Simulation summary

formula	space group	case	theory	energy of formation [eV/atom]	observed
ullmannite-type PdSbS	-	-	DFT (r2SCAN)	-0.45	-
Ru3LaB2	P6/mmm	-	DFT (r2SCAN)	-0.44	-
InYBa2O5	Ima2	-	DFT (r2SCAN)	-2.86	-
AlMg15Ge16CSb31	P1	-	HSEsol	-0.07	-
ThSiO4	I4_1/a	-	DFT (r2SCAN)	-3.58	ThSiO4 (I41/amd): formation enthalpy -2144 kJ/mol (powder, 298 K, oxide melt solution calorimetry)
Re2O7	R-3	-	DFT (r2SCAN)	-1.60	Re2O7 (P212121): formation enthalpy -1240 kJ/mol
Ni11Zr36N12I	Pmm2	-	DFT (r2SCAN)	-1.02	-
Hf3ReSi3	Cmcm	-	DFT (r2SCAN)	-0.78	-
perovskite GaDyO3	-	-	DFT (r2SCAN)	-3.01	-
IrFe3Sc2	R-3m	-	DFT (r2SCAN)	-0.48	-
SrGeN2	Pbca	no spin	DFT (r2SCAN)	-0.67	-
V15HfB16	Pmm2	-	DFT (r2SCAN)	-0.88	-